Simulation summary

Task: estimate the MACE-MPA-0+D3(BJ) (machine-learned potential) result for HfZrO4 (space group P-4m2) (+2.4% biaxial strain in the (001) plane).
Answer: volume 12 Å³ per atom

Q: What does LDA give for rubidium bromide (space group No. 221) (+4.5% shear strain between [001] and [110]) (remark: without LO-TO splitting)?
A: The top optical phonon is 103 cm⁻¹.
When RbBr (Fm-3m) is measured, the highest zone-centre phonon is 88 cm⁻¹ (film, far-infrared transmission).

Task: estimate the PBEsol result for beta-plumbous fluoride (-1.2% biaxial strain in the (001) plane) (remark: doubtful).
Answer: hole mass (harmonic mean over directions) 3.917 m_e

Q: What does HSE06 give for dimagnesium plumbide (space group No. 225) (at 2 GPa)?
A: The calculated band gap is 0.3 eV.

Task: estimate the HSEsol result for an atomically thin sheet of SnGeO2 (remark: doubtful).
Answer: electron affinity 3.5 eV

Q: What does PBEsol give for YLuO3 (space group No. 156) (on the lattice of LaYO3) (remark: without LO-TO splitting)?
A: The top optical phonon is 470 cm⁻¹.

Task: estimate the PBEsol result for AlCuCo (space group No. 156).
Answer: net moment 0.3 μB per atom

Task: estimate the PET-OMAD-S (machine-learned potential) result for TiHfGe2Si2 (space group No. 22) (-1.2% biaxial strain in the (001) plane).
Answer: volume 15 Å³ per atom

Task: estimate the PBEsol result for zinc monosulfide (space group No. 156) (-3.6% uniaxial strain along [0001]).
Answer: hole mass (harmonic mean over directions) 0.383 m_e, energy relative to the unstrained cell 9.978 meV/atom and uniaxial stress, positive in tension -4.410 GPa
Measurements on unstrained ZnS (phase not stated) find a hole mass of 0.57 m_e (average weighted mass).

Task: estimate the PBE result for octalithium plumbate (space group No. 148).
Answer: calculated smallest direct gap 2.099 eV

Task: estimate the revPBE result for InGaPBi (space group No. 25).
Answer: density of states within about 0.2 eV of the Fermi level 0.096 states/eV per atom

Q: What does SCAN give for gamma′-Fe4C (space group No. 221) (no spin)?
A: The density of states within about 0.4 eV of the Fermi level is 2.023 states/eV per atom.

Task: estimate the HSEsol result for Cu3K3As2 (space group No. 166) (-3% biaxial strain in the (0001) plane).
Answer: calculated smallest direct gap 1.926 eV

Q: What does PBE give for Fe4N (space group Pm-3m) (+0.5% uniaxial strain along [001])?
A: The net moment is 2.0 μB per atom.
In the lab, unstrained Fe4N (γ', Pm-3m) shows a saturation moment per atom of 1.76 μB (low temperature).

Q: What does PW91 give for BiCuRhLi (space group No. 216) (on the lattice of LiRhPdBi)?
A: The density of states within about 0.2 eV of the Fermi level is 0.620 states/eV per atom and the mean Fermi velocity is 4.896 10⁵ m/s.

Q: What does PBEsol give for GeSiO4 (space group Pc) (+1.5% uniaxial strain along [010])?
A: The mean electron mass is 0.61 electron masses.

Q: What does PBEsol give for cubic HfO2 (space group Fm-3m)?
A: The energy relative to the P42/nmc structure is 23.00 meV/atom.

Task: estimate the HSEsol result for thortveitite-type indium digermanate (space group No. 12) (+2.4% uniaxial strain along [001]).
Answer: calculated band gap 3.6 eV
As measured, unstrained In2Ge2O7 (C2/m) has a band gap of 4.43 eV.

Task: estimate the r²SCAN result for AlGa4InAs6 (space group No. 156).
Answer: hole mass (harmonic mean over directions) 0.176 m_e

Q: What does LDA give for Nb2ZrHfO8 (space group No. 3)?
A: The density of states within about 0.4 eV of the Fermi level is 0.466 states/eV per atom.

Q: What does PBE give for Sn2Ag3Li3 (space group No. 25) (+2% biaxial strain in the (001) plane)?
A: The volume is 19 Å³ per atom.

Q: What does PBE give for RuPbO3 (space group No. 221)?
A: The density is 9.306 g/cm³, the mean distance to the nearest neighbour is 2.161 Å, the lattice constant a is 3.991 Å and the mean distance from the Pb site to its 12 nearest neighbours is 2.822 Å.

Q: What does AM05 give for V2C (space group P-3m1) (on the lattice of Nb2C)?
A: The density of states within about 0.2 eV of the Fermi level is 0.848 states/eV per atom and the mean Fermi velocity is 1.851 10⁵ m/s.

Q: What does PBE give for InTlZnO4 (space group No. 160)?
A: The elastic constant C44 is 39.35 GPa, the Poisson's ratio (Hill average) is 0.370, the longitudinal speed of sound in a polycrystal is 4.737 km/s, the transverse speed of sound in a polycrystal is 2.150 km/s and the elastic Debye temperature is 298.2 K.

Q: What does PW91 give for GeS (space group P63/mmc)?
A: The density of states within about 0.2 eV of the Fermi level is 0.126 states/eV per atom.

Q: What does PBEsol give for CuPt-ordered AlInP2 (space group No. 160)?
A: The volume is 23 Å³ per atom.

Q: What does rSCAN give for an atomically thin sheet of HfSnS4?
A: The mean electron mass is 0.30 electron masses.

Q: What does PBEsol give for SnSiSb2 (space group No. 123)?
A: The density of states within about 0.2 eV of the Fermi level is 0.572 states/eV per atom.

Task: estimate the PBE+D3(BJ) result for 2H-tungsten(IV) selenide (space group No. 194) (+2% biaxial strain in the (0001) plane, other dimensions held).
Answer: mean distance to the nearest neighbour 2.547 Å, shortest distance from Se to its first shell of neighbours 2.547 Å and longest distance from Se to its first shell of neighbours 2.547 Å

Task: estimate the CHGNet 0.3.0 (machine-learned potential) result for GaInTe2 (space group No. 166).
Answer: volume 30 Å³ per atom

Q: What does PET-OMat-S+D3(BJ) (machine-learned potential) give for VHfCl8 (space group No. 3)?
A: The volume is 26 Å³ per atom.

Task: estimate the PBEsol result for NiAs2 (space group Fm-3m) (+1.5% uniaxial strain along [110], other dimensions held).
Answer: lowest optical phonon at the zone centre (negative if imaginary) 161.7 cm⁻¹